Task: estimate the HSE result for As2 Li4 Sr1 [R3̄m].
Answer: calculated least direct gap 2.12 eV and calculated band gap with spin-orbit coupling 1.39 eV

Q: What does HSE give for C2 O6 Pb1 Rb2 [R3̄m]?
A: The calculated least direct gap is 5.09 eV, the calculated band gap with spin-orbit coupling is 4.57 eV and the calculated least direct gap with spin-orbit coupling is 4.73 eV.

Q: What does HSE give for BiNiO3 [P-1]?
A: The calculated least direct gap is 1.83 eV and the calculated band gap with spin-orbit coupling is 1.53 eV.
In experiments on BiNiO3 (P-1), the band gap is 1.1 eV (triclinic distorted perovskite, powder, soft X-ray emission and absorption).

Q: What does HSE give for Cu2 O1 [Fd3̄m]?
A: The calculated least direct gap is 2.65 eV and the calculated band gap with spin-orbit coupling is 2.57 eV.
Measurements on Cu2 O1 (Pn-3m) find a band gap of 2.17 eV (0 K, direct). Measurements on Cu2 O1 (phase not stated) find a band gap of 2.18 eV (4.2 K, direct, parity forbidden).

Task: estimate the r2SCAN+rVV10 result for Ag3 Cl6 La1 [R3̄].
Answer: calculated least direct gap 3.58 eV

Task: estimate the HSE result for BaMnPtO6 [P312].
Answer: calculated least direct gap 1.56 eV

Q: What does GW (G₀W₀@r2SCAN) give for Rh2O3 [R-3c]?
A: The calculated least direct gap is 1.80 eV, the quasiparticle weight at valence top is 0.70, the quasiparticle weight at conduction bottom is 0.71, the calculated band gap with spin-orbit coupling is 1.62 eV and the calculated least direct gap with spin-orbit coupling is 1.79 eV.
As measured, Rh2O3 (R-3c) has a band gap of 1.4 eV (I). As measured, Rh2O3 (III, Pbca) has a band gap of 1.2 eV.

Q: What does HSE give for C₁₃H₉Cu₂N₃O₄ [Pc]?
A: The calculated least direct gap is 2.87 eV and the calculated band gap with spin-orbit coupling is 2.86 eV.

Task: estimate the HSE result for beta-SeO2 [Pmc21].
Answer: calculated least direct gap 5.45 eV and calculated band gap with spin-orbit coupling 5.17 eV

Task: estimate the r2SCAN+rVV10 result for Sr4Bi2O [I4mm].
Answer: calculated least direct gap 1.38 eV and calculated band gap with spin-orbit coupling 0.73 eV

Q: What does r²SCAN give for Al1 O7 Rb1 Se2 [R3̄m]?
A: The calculated least direct gap is 3.57 eV.

Q: What does HSE give for Cu2 K1 P1 [I4₁/amd]?
A: The calculated least direct gap is 1.41 eV and the calculated band gap with spin-orbit coupling is 1.40 eV.

Task: estimate the HSE result for La5 Li3 O12 Sr3 [Pm].
Answer: calculated least direct gap 4.40 eV and calculated band gap with spin-orbit coupling 4.28 eV

Q: What does HSE give for N3 Sr1 W1 [P1]?
A: The calculated least direct gap is 2.22 eV, the calculated band gap with spin-orbit coupling is 1.93 eV and the calculated least direct gap with spin-orbit coupling is 2.23 eV.

Q: What does HSE give for Bi1 Mg3 Sb1 [P3m1]?
A: The calculated least direct gap is 1.03 eV and the calculated band gap with spin-orbit coupling is 0.00 eV.

Task: estimate the HSE result for As2 Ho1 O2 Tb1 Zn2 [P4mm] (remark: 4f levels left out).
Answer: calculated least direct gap 1.75 eV